1. Pb2ZrTiO6 (P4/mmm): HSE calculated Eg 2.87 eV
2. monoclinic CSi3O8 (C2/m, monoclinic): HSE calculated Eg 4.92 eV
3. trigonal Al4Ni2Ru2Mo (P3m1, trigonal): GGA-PBEsol calculated Eg 0.00 eV
4. tetragonal VFeSr2O6 (P4/mmm, tetragonal), at a pressure of 8 GPa: GGA-PBE calculated Eg 0.00 eV
5. monoclinic Ag (metallic silver) (C2/m, monoclinic), (001)-plane biaxial strain: +2.4%, cell clamped out of plane: WC calculated Eg 0.00 eV [lab value: unstrained Ag (Fm-3m): band gap 0 eV (a metal, no gap)]
6. orthorhombic ordered Zr0.8Hf0.2O2 (Immm, orthorhombic): PBE0+D3(BJ)-ATM calculated Eg 5.76 eV
7. rhombohedral NbTaLi2O6 (R-3, rhombohedral): HSE06@PBE calculated Eg 4.73 eV
8. HfSe2 (hafnium(IV) selenide), isolated sheet: HSE06@PBE calculated Eg 1.26 eV
9. KBiZr2O6 (Pmm2): PBE0@PBE calculated Eg 5.49 eV
10. hexagonal Co6TiGe6 (P6/mmm, hexagonal), (11-20) plane strained biaxially by -1%: GGA-PBE calculated Eg 0.00 eV
11. orthorhombic tridymite (SiO2) (C2221): HSE06@PBE calculated Eg 7.34 eV [lab value: SiO2 (hexagonal, P3121): band gap 8.9 eV (direct)]
12. orthorhombic TaLa3O7 (C2221, orthorhombic), in the Y3TaO7 lattice: r²SCAN calculated Eg 4.07 eV [lab value: unstrained TaLa3O7 (orthorhombic weberite, Cmcm): band gap 4.6 eV]
13. NbVSe4, isolated sheet: GGA-PBE calculated Eg 0.15 eV
14. rhombohedral RbAsF6 (rubidium hexafluoroarsenate(V)) (R-3, rhombohedral): PBE0@PBE calculated Eg 9.00 eV
15. orthorhombic AlPtMo3Nb3 (Pmm2, orthorhombic): r²SCAN calculated Eg 0.00 eV
16. tetragonal Cs3BrI2 (P4/mmm, tetragonal): GW (G0W0 from PBEsol) calculated Eg 5.89 eV
17. tetragonal LiInO2 (lithium indate) (I41/amd, tetragonal), (001)-plane biaxial strain: -3.6%, cell clamped out of plane: GGA-PBEsol calculated Eg 2.03 eV [lab value: unstrained LiInO2 (tetragonal, I41/amd): band gap 4.0 eV (powder, UV-vis diffuse reflectance)]
18. Ga2Al2P3As (Amm2), +1.2% uniaxial strain along [010]: GGA-PBE calculated Eg 1.31 eV
19. monoclinic AlGaIn2O6 (Cm, monoclinic): HSEsol calculated Eg 3.36 eV
20. orthorhombic Al2Zr3Hf3N2 (Amm2, orthorhombic), (100) plane strained biaxially by +1.2%: GGA-PBE calculated Eg 0.00 eV
21. orthorhombic AlGa2As3 (Imm2, orthorhombic): B3LYP calculated Eg 2.02 eV
22. PbSnSSe (Pmm2), +1.5% shear strain between [010] and [100]: r²SCAN calculated Eg 0.00 eV
23. zinc-blende gallium mononitride (F-43m, cubic): r²SCAN calculated Eg 2.12 eV [lab value: band gap 3.28 eV]
24. trigonal AlYIn2N4 (P3m1, trigonal), (0001) plane strained biaxially by +0.75%: HSE06@PBE calculated Eg 1.58 eV
25. triclinic BiSbO4 (bismuth antimonate) (P-1, triclinic), at a pressure of 5 GPa: HSE06@PBE calculated Eg 3.38 eV
26. orthorhombic WHfO5 (Pmm2, orthorhombic), (001) plane strained biaxially by +2%: r²SCAN calculated Eg 0.58 eV
27. hexagonal ordered In0.5Ga0.5S (P-6m2, hexagonal), (0001) plane strained biaxially by +3%: r2SCAN+rVV10 calculated Eg 0.96 eV
28. orthorhombic AuO2 (gold dioxide) (Cmcm, orthorhombic): rev-vdW-DF2 calculated Eg 0.00 eV
29. Al4As3Sb (R3m), +2.4% biaxial strain in the (10-10) plane: mBJ calculated Eg 1.02 eV
30. MgZnO2 (Imma): HSE06@PBE calculated Eg 3.96 eV [lab value: Mg0.5Zn0.5O (alloy): band gap 4.5 eV (film)]
31. tetragonal Ti2SrSnO6 (P4/mmm, tetragonal): LDA (VWN) calculated Eg 1.55 eV
32. trigonal Cd2HgSeTe2 (P3m1, trigonal): DFT-LDA calculated Eg 0.00 eV